First-principles data

PET-MAD-S 1.6 (machine-learned potential) run on InAuPd2 (#225), at a pressure of 5 GPa finished: cell volume per atom = 16 Å3/atom
DFT (PBE) run on BiRuSr2O6 (#123) (remark: doubtful) finished: cell volume per atom = 15 Å3/atom
DFT (PBEsol) run on rutile titania (#136), (001)-plane biaxial strain: +0.75% finished: cell volume per atom = 10 Å3/atom; vs experiment: unstrained TiO2 (P42/mnm): volume 10.41 Å³/atom (diffraction)
PET-OMat-S (machine-learned potential) run on NaCsH2 (#166) finished: cell volume per atom = 23 Å3/atom
DFT (PBEsol) run on CuPt-ordered InGaSb2 (R3m), -2.4% biaxial strain in the (0001) plane finished: cell volume per atom = 31 Å3/atom
GFN1-xTB (tight binding) run on In6P3As2Sb (#115) finished: cell volume per atom = 28 Å3/atom
vdW-DF-cx run on WTaS2Se2 (#187) finished: cell volume per atom = 20 Å3/atom
DFT (PBE) run on TaZrSiGe (#25) finished: cell volume per atom = 18 Å3/atom
PET-OMAD-S (machine-learned potential) run on Si6C5Ge (#8) finished: cell volume per atom = 12 Å3/atom
DFT (PBEsol) run on Bi2Hg (#69) finished: cell volume per atom = 29 Å3/atom
DFT (PBE) run on hafnium orthosilicate (HfSiO4) (#216) finished: cell volume per atom = 23 Å3/atom; vs experiment: HfSiO4 (I41/amd): volume 10.73 Å³/atom (diffraction)
DFT (PBE) run on YGaN2 (P-4m2), -0.75% uniaxial strain along [001] finished: cell volume per atom = 15 Å3/atom